## Gd2Cu3Ga5 (space group Ibam)
PBE+U results
lattice constant a: 10.33 Å
lattice constant b: 11.77 Å
lattice constant c: 5.900 Å

## Sc3NiC4 (space group Immm)
DFT (PBEsol) results
density: 4.624 g/cm³
mean distance to the nearest neighbour: 1.862 Å
lattice constant a: 3.413 Å
lattice constant b: 4.326 Å
lattice constant c: 11.75 Å
mean distance from the Ni site to its 4 nearest neighbours: 2.039 Å
experiment: a = 3.411, b = 4.391, c = 11.923 Å (single crystal, single-crystal X-ray diffraction, on the paper's own axes)

## SrC2N2Se2 (space group C2/c), -1.2% strain applied along the [001] axis
DFT (PBEsol) results
volume: 20.0 Å³ per atom

## In6P5As (space group C222), -2.4% biaxial strain in the (001) plane
DFT (PBE) results
calculated smallest direct gap: 0.301 eV

## In3NPSb (space group P3m1)
PET-MAD-S 1.6 (machine-learned potential) results
energy of formation: 0.02 eV per atom

## BaBi2Te4, sheet
DFT (PBE) results
mean in-plane Young's modulus of the sheet: 59.87 N/m

## HfZrTi2O8 (space group C222), +1.5% strain applied along the [010] axis
mBJ results
remark: doubtful
mean electron mass: 1.16 electron masses

## ZrGa2-type TiAl2, +0.75% strain applied along the [001] axis
DFT (PBE) results
lowest optical phonon at the zone centre (negative if imaginary): 215.8 cm⁻¹

## Ga2SeS, sheet
PBE0@PBE results
remark: doubtful
electron affinity: 3.13 eV

## HfGeO4 (space group R-3m)
SevenNet-l3i5 (machine-learned potential) results
energy of formation: -2.20 eV per atom

## Se (space group P3121)
hybrid DFT (HSE06) results
calculated smallest direct gap: 1.145 eV
experiment: smallest direct gap 1.95 eV (at an unstated temperature)

## MoSeTe (space group P-6m2)
PET-MAD-S 1.6+D3(BJ) (machine-learned potential) results
lowest optical phonon at the zone centre (negative if imaginary): 21.32 cm⁻¹

## Nb4AlC3 MAX phase
PET-OMAD-S (machine-learned potential) results
volume: 12.7 Å³ per atom

## Ga3AlO6 (space group Cm)
RPBE results
energy of formation: -1.98 eV per atom

## InGaS2 (space group P-6m2), +1.5% equibiaxial strain in (0001)
PBE0@PBE results
calculated smallest direct gap: 2.215 eV

## NbOI2 (space group C2), -3% strain applied along the [001] axis
PBE+D3(BJ) results
remark: without LO-TO splitting
top optical phonon: 442 cm⁻¹
experiment: unstrained NbOI2 (C2): highest zone-centre phonon 612 cm⁻¹ (Raman)

## VWO5 (space group I4mm), under 6 GPa pressure
MACE-MPA-0 (machine-learned potential) results
volume: 16.6 Å³ per atom

## AlB5N6 (space group Cm), +0.8% equibiaxial strain in (001)
DFT-LDA results
energy relative to the unstrained cell: 2.100 meV/atom
mean in-plane stress, positive in tension: 6.831 GPa

## Ba2AlNbO6 (space group P4/mmm)
AM05 results
remark: doubtful: it includes the strain energy of another functional's geometry
energy of formation: -2.87 eV per atom

## Hf3Se4Te2 (space group P-3m1)
PBE+D3(BJ) results
volume: 25.6 Å³ per atom

## GaAl2 (space group P-3m1), sheared by +3% between the [1-100] and [0001] axes
DFT (PBEsol) results
density of states within about 0.2 eV of the Fermi level: 0.384 states/eV per atom
energy relative to the unstrained cell: 0.391 meV/atom
shear stress: 0.166 GPa

## Cu2InAlO4 (space group C2/m)
DFT (PBE) results
mean electron mass: 0.50 electron masses

## Ag5CuSn2 (space group Pm)
PBE+D3(BJ) results
volume: 17.9 Å³ per atom

## WTiCN (space group P-3m1)
DFT (PBE) results
density of states at the Fermi level: 0.709 states/eV per atom